| Formula | Space group | Case | Theory | Remark | Result | measured |
|---|---|---|---|---|---|---|
| orthorhombic MnP | Pnma | - | rVV10 | - | net spin moment 0.7 μ_B/atom | net moment = 0.645 μB/atom (roughly, in the ferromagnetic phase, which becomes helical below 50 K) |
| trigonal HfTiMo$_2$S$_4$Te$_4$ | P3m1, trigonal | - | DFT-LDA | doubtful: it includes the strain energy of another functional's geometry | mixing energy relative to TiMoS$_2$Te$_2$ and HfMoS$_2$Te$_2$ in the P3m1 structure 1.220 meV/atom | - |
| CaPd2Si2 | I4/mmm | neutral Pd vacancy, 25-atom cell, from the pure elements | GGA-PBEsol | - | E$_f$ 2.2 eV | - |
| α-KHF2 | I4/mcm | Ca substituting for K, 1 in 8 | r2SCAN meta-GGA | - | substitutional energy 1.2 eV | - |
| rhombohedral Ge$_3$Si$_3$N$_8$ | R3, rhombohedral | neutral Ge vacancy (VGe), relative to the pure elements, supercell of 28 atoms | GGA-PBE | doubtful: it includes the strain energy of another functional's geometry | E$_f$ 7.8 eV | - |
| MoN | P63/mmc | - | DFT-LDA | - | DOS near E$_F$ (about ±0.2 eV) 0.395 states/eV per atom | - |
| rhombohedral Mg$_7$Ge$_7$C$_2$N$_{12}$ | R-3, rhombohedral | pair in the far arrangement | r2SCAN meta-GGA | - | net magnetic moment of the simulation cell (spin only) 2 μ_B; maximum site-projected spin moment 0.236 μ_B | - |
| cubic Zr(111) | Fm-3m, cubic | t$_{film}$ = 12.9 Å | PET-MAD-S 1.6 (machine-learned potential) | - | surface energy 1.7 J m⁻² | Zr (α (hcp), P63/mmc): mean surface energy = 1.9 J/m² |
| alpha-GeSe | Pnma, orthorhombic | nanosheet, 3 layers thick | DFT-LDA | - | ionization energy 4.8 eV | GeSe (orthorhombic (GeS-type, Pnma)): ionisation energy = 5.47 eV (photoemission) |
| orthorhombic CrNiTe$_2$(010) | Imm2, orthorhombic | t$_{film}$ = 17.1 Å | GGA-PBEsol | - | DOS near E$_F$ (about ±0.2 eV) 0.704 states/eV per atom; DOS spin polarization near E$_F$ 17.19 %; maximum site-projected spin moment 4.026 μ_B | - |
| L11 PtPd(11-20) | - | t$_{film}$ = 8.2 Å | revPBE | - | DOS near E$_F$ (about ±0.2 eV) 1.887 states/eV per atom | - |
| rhombohedral CaMgGe$_2$Si$_2$ | R3m, rhombohedral | - | GGA-PBE | - | DOS near E$_F$ (about ±0.2 eV) 0.207 states/eV per atom | - |
| Mo(110) | - | t$_{film}$ = 6.6 Å | GGA-PBEsol | - | DOS near E$_F$ (about ±0.2 eV) 0.988 states/eV per atom | - |
| Cr2SiO4 | Fdd2 | - | GGA-PBEsol | - | maximum site-projected spin moment 3.509 μ_B | - |
| orthorhombic Ge$_2$STe | Pmn2$_1$, orthorhombic | - | rev-vdW-DF2 | - | volume 25 A^3/atom | - |
| orthorhombic AlGa$_2$N$_3$ | Fmm2, orthorhombic | nanosheet, 3 layers thick | GGA-PBEsol | - | ionization energy 5.7 eV | - |
| LaTe3 | - | neutral La vacancy in a sheet, 32-atom cell, Te-rich | GGA-PBE | doubtful | E$_f$ 2.1 eV | - |
| trigonal Zn$_2$Cd$_2$Se$_3$Te | P3m1, trigonal | neutral Cd vacancy (VCd) (next to 4 Se), relative to the pure elements, supercell of 32 atoms | GGA-PBE | doubtful: it includes the strain energy of another functional's geometry | E$_f$ 2.4 eV | - |
| alpha-quartz SiO$_2$(0001) | - | t$_{film}$ = 7.4 Å | GGA-PBEsol | - | electron affinity 4.9 eV | SiO2 (phase not stated): electron affinity = 0.9 eV |
| orthorhombic GaAlAs$_2$ | Pmn2$_1$, orthorhombic | - | DFT-LDA | doubtful: it includes the strain energy of another functional's geometry | heat of formation -0.4 eV/atom | - |
| trigonal Ga$_5$Al$_3$N$_8$ | P3m1, trigonal | neutral Ga vacancy (VGa) (site 5 of 5), 48-atom host supercell | r2SCAN meta-GGA | - | mean outward displacement of first-shell atoms from the defect site 0.194 Å; largest host-atom relaxation distance 0.199 Å | - |
| 1T-PtSe2 | P-3m1 | - | vdW-DF-cx | doubtful: the average over energy may be far from the value at the Fermi level itself, and can even change the other way | DOS near E$_F$ (about ±0.4 eV) 0.253 states/eV per atom | - |
| MgCd2Zn3O6 | Cm | neutral Cd-on-Zn antisite (site 1 of 3), 36-atom cell | PBE+D3 | - | computed largest E$_g$ near the Fermi energy 0.524 eV; computed HOMO-LUMO gap 0.524 eV | - |
| wurtzite BN(10-10) | - | t$_{film}$ = 13.2 Å | GGA-PBE | doubtful: it includes the strain energy of another functional's geometry | surface energy 2.0 J m⁻² | - |
| hexagonal TaWTe$_4$ | P-6m2, hexagonal | neutral W vacancy (VW), relative to the pure elements, supercell of 24 atoms | rev-vdW-DF2 | - | E$_f$ 2.2 eV | - |
| Ruddlesden–Popper Sr3Ti2O7 | I4/mmm | neutral O vacancy (site 3 of 3), 24-atom cell | PBEsol+U | doubtful | net magnetic moment of the simulation cell (spin only) 0.271 μ_B; maximum site-projected spin moment 0.049 μ_B | - |
| monoclinic Mg$_6$CoNi$_2$ | P2, monoclinic | - | GGA-PBEsol | - | DOS near E$_F$ (about ±0.4 eV) 0.650 states/eV per atom; DOS spin polarization near E$_F$ -24.56 %; maximum site-projected spin moment 0.848 μ_B; mixing energy relative to Mg$_2$Ni and Mg$_2$Co in the P6222 structure 16.29 meV/atom | - |
| orthorhombic Ga$_5$P$_2$As$_3$(100) | Imm2, orthorhombic | t$_{film}$ = 5.9 Å | PBEsol+D3(BJ) | - | ionization energy 5.2 eV | - |
| chalcopyrite ZnSiAs$_2$(110) | I-42d, tetragonal | t$_{film}$ = 4.0 Å | GGA-PBE | doubtful: it includes the strain energy of another functional's geometry | surface energy 0.5 J m⁻² | - |
| Hf2Ge3SiN8 | R-3m | - | GGA-PBEsol | - | hole effective mass m$_h$* harmonically averaged over directions 0.816 m_e | - |
| Ni3Sn | Pmmn | (100) surface, 8.6 Å film | GGA-PBE | - | surface energy 1.4 J m⁻² | - |
| orthorhombic Ir$_2$Co | Immm, orthorhombic | - | GGA-PBEsol | - | volume 13 A^3/atom | - |